Calculated properties

formula; symmetry; method; result; expt.
cubic francium lead oxide Fr₂Pb₂O₃; I2₁3; r2SCAN+rVV10; calculated electronic band gap 2.02 eV; -
tetragonal palladium titanium telluride Pd₂TiTe₂; I4̄2d; r2SCAN, of the electrons alone, at long wavelengths; "optical birefringence 0.100; refr. index 4.325"; -
monoclinic vanadium nickel phosphide VNi₄P₁₆; C2/c; r2SCAN; net spin moment 0.00 μB per atom; -
tetragonal calcium thioaluminate; I4̄; HSE06; calculated smallest direct gap 5.11 eV; CaAl2S4 (Fddd): band gap 4.83 eV (single crystal, 13 K, optical absorption)
tetragonal HgSe₃Si; P4₂/mnm; r2SCAN+rVV10; volume per atom 27.9 Å^3/atom; -
baddeleyite-type tantalum oxide nitride; -; r2SCAN; "pressure coefficient dν/dP of the highest optical mode at Γ 3.74 cm⁻¹ per GPa; −∂ln ω/∂ln V of the highest-frequency phonon at Γ 1.29; pressure derivative of the highest Raman-active phonon frequency 3.74 cm⁻¹ per GPa; lowest mode Grüneisen parameter among Γ-point phonons above 50 cm⁻¹ -1.51; B (hydrostatic compression) 291 GPa; highest zone-centre vibrational wavenumber excluding the longitudinal-optical (LO) shift 845 cm-1"; highest zone-centre phonon 835 cm⁻¹ (powder, Raman at ambient conditions)
tetragonal barium platinum germanide BaPt₂Ge₂; P4/nmm; r2SCAN; "calculated density 10.67 g/cm^3; ΔE vs. competing phases 46 meV per atom; cohesive energy 5.04 eV/atom; density of states at the Fermi energy 0.46 per eV per atom"; -
rhombohedral bismuth aluminum oxide BiAlO₃; R3m; r2SCAN; "calculated density 8.41 g/cm^3; ΔE vs. competing phases 56 meV per atom; cohesive energy 5.14 eV/atom"; BiAlO3 (perovskite, R3c): density 8.201 g/cm³ (from unit-cell volume)
tetragonal rubidium fluoroborate; I4̄2m; r2SCAN+rVV10; "calculated density 2.81 g/cm^3; ΔE vs. competing phases 37 meV per atom; cohesive energy 5.03 eV/atom"; -
rhombohedral calcium scandium tantalum oxide Ca₂ScTaO₆; R3; r2SCAN; "calculated density 5.36 g/cm^3; cohesive energy 6.80 eV/atom"; -
tetragonal Sc-Zr-Re compound ScZrRe; I4mm; r2SCAN+rVV10; "calculated density 8.78 g/cm^3; cohesive energy 6.17 eV/atom; density of states at the Fermi energy 0.406 per eV per atom"; -
orthorhombic stannous selenide; Pnma; r2SCAN, averaged at 300 K; ⟨m_h*⟩ 0.28 m_0; hole mass 0.15 m_e (orthorhombic, distorted NaCl)
tetragonal Li₄S₂SeZn; I4̄m2; r2SCAN; volume per atom 17.2 Å^3/atom; -
rhombohedral holmium bismuth mercury oxide HoBiHg₂O₆; R3̄; r2SCAN; volume per atom 14.2 Å^3/atom; -
monoclinic HInSSi; P2₁/m; a fit to the RPA's screening (on r2SCAN's bands); screening wavenumber 1.09 Å⁻¹; -
LiNbO3-type zinc metagermanate; R3c; r2SCAN; net spin moment 0.00 μB per atom; -